Calculated properties

1. HfZrPtTe4S2 (Cm): BLYP DOS within ~0.4 eV of E$_{F}$ 0.344 states/eV per atom
2. SnCd2ZnO4 (Imma): hybrid DFT (HSE06) formation enthalpy -0.94 eV per atom
3. BeAg2GeSe4 (I-4): hybrid DFT (HSE06) electron effective mass m* 0.16 m_e
4. CoKO$_{2}$ (P4/nmm), +1% (001) biaxial strain: hybrid DFT (HSE06) (remark: not the ground state) magnetic moment 1.00 μ_B/atom
5. PbSi$_{3}$CGe$_{3}$ (Pmm2): DFT-PBEsol mean atomic volume 20.2 A^3/atom
6. V$_{2}$Zr$_{2}$CN$_{3}$ (Cmmm): r2SCAN+rVV10 DOS within ~0.2 eV of E$_{F}$ 0.483 states/eV per atom
7. ordered In$_{0.25}$Ga$_{0.75}$P (P3m1), under biaxial strain of -3.6% in the (10$\bar{1}$0) plane, other dimensions fixed: DFT (r2SCAN) E$_{strain}$ 38.43 meV atom⁻¹, mean in-plane stress σ$_{∥}$ (positive = tensile) -8.555 GPa
8. ordered PtI$_{0.5}$Br$_{1.5}$ (P1), -2% (001) biaxial strain: DFT-PBEsol lowest zone-centre optic mode frequency (negative when imaginary) 31.41 cm^-1
9. CsClF$_{6}$ (R$\bar{3}$), +0.8% (0001) biaxial strain: DD-RSH-CAM+SOC calculated VBM–CBM gap 7.07 eV
10. WCr$_{3}$V$_{8}$ (C2/m): HSE12s calculated VBM–CBM gap 0.00 eV
11. CdIn2GeSb4 (No. 121): SG4 arithmetic mean of the Voigt and Reuss shear moduli 19.61 GPa, aggregate Young's modulus Y (VRH) 51.41 GPa, elastic constant C$_{11}$ 63.50 GPa, elastic constant C$_{12}$ 36.07 GPa, elastic constant C$_{13}$ 36.91 GPa, elastic constant C$_{33}$ 61.58 GPa
12. L12 PtFe$_{3}$, +1.5% (111) biaxial strain: DFT-PBEsol mean atomic volume 12.6 A^3/atom [measured: unstrained PtFe3 (Pm-3m): volume 14.49 Å³/atom (diffraction)]
13. AlLaSi (P$\bar{6}$m2): AM05+SOC (remark: doubtful) average Fermi velocity 3.574 10⁵ m/s
14. ScW2B6 (P6/mmm): hybrid DFT (HSE06) (remark: doubtful: it includes the strain energy of another functional's geometry) formation enthalpy -0.48 eV per atom
15. Ag4CaAs2 (R-3m): vdW-DF-cx (remark: doubtful: it includes the strain energy of another functional's geometry) formation enthalpy -0.30 eV per atom
16. AlTl$_{2}$H$_{5}$ (P4/mmm): PET-OMAD-S (machine-learned potential) arithmetic mean of the Voigt and Reuss shear moduli 15.47 GPa, aggregate Young's modulus Y (VRH) 39.48 GPa, elastic constant C$_{11}$ 55.50 GPa, elastic constant C$_{12}$ 11.71 GPa, elastic constant C$_{13}$ 13.78 GPa, elastic constant C$_{33}$ 79.16 GPa
17. SiSbSe3 (R-3): MACE-MPA-0+D3(BJ) (machine-learned potential) formation enthalpy -0.34 eV per atom
18. SrGeF6 (Fm-3m): DFT-PBEsol arithmetic mean of the Voigt and Reuss shear moduli 20.59 GPa, aggregate Young's modulus Y (VRH) 54.91 GPa, elastic constant C$_{11}$ 144.3 GPa, elastic constant C$_{12}$ 10.27 GPa, elastic constant C$_{44}$ 6.64 GPa
19. AlMoO$_{4}$ (Cmmm): hybrid DFT (HSE06) (remark: doubtful: it includes the strain energy of another functional's geometry) formation enthalpy -2.36 eV per atom
20. Al$_{2}$CuSe$_{3}$Cl (Cm): DFT (LDA) calculated VBM–CBM gap 1.20 eV
21. Zn$_{4}$PtIr$_{2}$ (Cmmm): DFT-PBEsol Debye temperature from elastic constants 305.4 K
22. CoCuEuP$_{2}$ (I$\bar{4}$m2): DFT-PBEsol DOS within ~0.2 eV of E$_{F}$ 1.122 states/eV per atom, spin polarization near the Fermi level 60.90 %, arithmetic mean of the Voigt and Reuss shear moduli 77.83 GPa, aggregate Young's modulus Y (VRH) 193.2 GPa, elastic constant C$_{11}$ 235.3 GPa, elastic constant C$_{12}$ 60.76 GPa
23. SnHfO$_{4}$ (C2/c), +1.5% (100) biaxial strain: DD-r2SCANH calculated minimum vertical band gap 5.706 eV
24. Sn3VS7Te (P3m1): BEEF-vdW (remark: doubtful: it relaxed to a cell whose proportions differ from the given one's by over 8%) DOS within ~0.4 eV of E$_{F}$ 0.260 states/eV per atom, spin polarization near the Fermi level 62.96 %, maximum local spin moment 1.424 μ_B
25. SnPbTe$_{2}$ (R3m): DFT (r2SCAN) (remark: without LO-TO splitting) maximum zone-center phonon frequency (no LO-TO splitting) 139 cm^-1 [measured: Pb0.5Sn0.5Te (alloy, cubic rocksalt, Fm-3m): highest zone-centre phonon 29.04 cm⁻¹ (5 K, inelastic neutron scattering)]
26. Sn$_{7}$C (Pmm2), +1.5% axial strain in the [001] direction: DFT (r2SCAN) (remark: without LO-TO splitting) maximum zone-center phonon frequency (no LO-TO splitting) 492 cm^-1
27. ordered BeS$_{0.5}$Te$_{0.5}$ (I$\bar{4}$2d), +2.4% (001) biaxial strain: DFT-PBEsol ε$_{s}$ 8.5
28. GaPt$_{2}$CaSr (Imm2): DFT-PBEsol (remark: without LO-TO splitting) maximum zone-center phonon frequency (no LO-TO splitting) 216 cm^-1
29. LiFeZrSnO6 (R3): DFT (r2SCAN) (remark: not the ground state) formation enthalpy -2.32 eV per atom
30. ZnAuLa (P$\bar{6}$m2): DFT-PBEsol formation enthalpy -0.64 eV per atom
31. AgPdTi$_{2}$ (Fm$\bar{3}$m): MACE-MPA-0 (machine-learned potential) formation enthalpy -0.15 eV per atom
32. ordered Sn$_{2}$Se$_{0.5}$S$_{2.5}$ (Pm): HSE12s calculated VBM–CBM gap 0.00 eV